{"compound": "AlIr4Ta3", "space_group": "P4/mmm, #123", "method": "SOGGA", "formation energy from the elements [eV atom⁻¹]": -0.70}
{"compound": "NbCoNiAl", "space_group": "P-43m", "method": "DFT (PBEsol)", "atomic volume [Å^3/atom]": 12.9}
{"compound": "C3IN", "space_group": "P21/m, #11", "system": "lattice fixed to that of C3BrN", "method": "vdW-DF-C09", "effective mass of electrons [mₑ]": 0.51}
{"compound": "ordered Ba0.5Sr0.5TaO3", "space_group": "P4/mmm, #123", "method": "DFT (PBEsol)", "mean density of states in a window of roughly ±0.2 eV centred on EF [states/eV per atom]": 0.239}
{"compound": "Cd3Ni4Ti", "space_group": "I4/mmm, #139", "method": "r2SCAN meta-GGA", "formation energy from the elements [eV atom⁻¹]": -0.06}
{"compound": "TiNb2Si3Ge3", "space_group": "C2", "method": "HSE06 hybrid DFT", "mean density of states in a window of roughly ±0.2 eV centred on EF [states/eV per atom]": 0.205}
{"compound": "AgPtIr2Mo4", "space_group": "Pmm2, #25", "method": "SCAN", "mean density of states in a window of roughly ±0.2 eV centred on EF [states/eV per atom]": 0.539}
{"compound": "C4H20Al4Cl2P2O6", "space_group": "P-1", "method": "rVV10", "remark": "doubtful: the cell isn't fully relaxed", "reciprocal of the direction-averaged inverse hole effective mass [mₑ]": 2.901, "arithmetic mean of the Voigt and Reuss shear moduli [GPa]": 7.18, "Hill-averaged Young's modulus [GPa]": 18.99, "Poisson's ratio νH in the Hill approximation": 0.322}
{"compound": "PdNiCo2", "space_group": "P21/m, #11", "method": "PET-OMat-S (machine-learned potential)", "softest optical mode frequency at q = 0 (negative if unstable) [cm-1]": 72.69}
{"compound": "AlCuNiRh", "space_group": "Pmmm, #47", "method": "optPBE-vdW", "softest optical mode frequency at q = 0 (negative if unstable) [cm-1]": 75.54}
{"compound": "Pb2Cd3SnS6", "space_group": "P3m1", "method": "HSE06 hybrid DFT", "formation energy from the elements [eV atom⁻¹]": -0.53}
{"compound": "PdCaO3", "space_group": "P63/mmc, #194", "system": "at a pressure of 12 GPa", "method": "DFT (PBEsol)", "atomic volume [Å^3/atom]": 11.4}
{"compound": "Zn2RuTi3", "space_group": "P4/mmm, #123", "method": "HSE06 hybrid DFT", "calculated band gap [eV]": 0.00}
{"compound": "CuTcF6", "space_group": "R-3, #148", "method": "r2SCAN meta-GGA", "atomic volume [Å^3/atom]": 12.1}
{"compound": "IrPb", "space_group": "P63/mmc", "experiment": "volume = 19.21 Å³/atom (diffraction)", "method": "DFT (PBEsol)", "atomic volume [Å^3/atom]": 20.6}
{"compound": "ordered Cs0.5K0.5Te0.5Se0.5", "space_group": "P3m1, #156", "method": "sX-LDA", "calculated band gap [eV]": 1.03}
{"compound": "MnSe2", "space_group": "P-3m1, #164", "experiment": "MnSe2 (Pa-3): volume = 22.02 Å³/atom (diffraction)", "method": "vdW-DF-cx", "atomic volume [Å^3/atom]": 20.1}
{"compound": "HfCe2O6", "space_group": "P-3m1, #164", "system": "uniaxial [0001] strain of -2%", "method": "LAK", "atomic volume [Å^3/atom]": 12.7}
{"compound": "Mg4Ge3Se5Te2", "space_group": "R3m, #160", "method": "mBEEF", "effective mass of electrons [mₑ]": 0.26}
{"compound": "ordered AlP0.2As0.8", "space_group": "R-3m, #166", "method": "r2SCAN meta-GGA", "formation energy from the elements [eV atom⁻¹]": -0.28}
{"compound": "Pt7Ge3Si", "space_group": "P-6m2, #187", "method": "OFR2", "calculated band gap [eV]": 0.00}
{"compound": "Mg6SnO8", "space_group": "Fm-3m", "method": "r2SCAN meta-GGA", "a-axis lattice constant [Å]": 8.523, "calculated density [g/cm3]": 4.212, "average distance from each atom to its closest neighbor [Å]": 2.090}
{"compound": "AuAg2Pt3Mg6Ba3", "space_group": "Fmm2, #42", "system": "+3% (010) biaxial strain", "method": "OFR2", "remark": "doubtful: the average over energy may be far from the value at the Fermi level itself, and can even change the other way", "mean density of states in a window of roughly ±0.4 eV centred on EF [states/eV per atom]": 0.441}
{"compound": "Mg4Mo3WN8", "space_group": "Imm2", "system": "-2% biaxial strain in the (001) plane", "method": "evGW0@r2SCAN", "calculated min. direct gap [eV]": 2.093}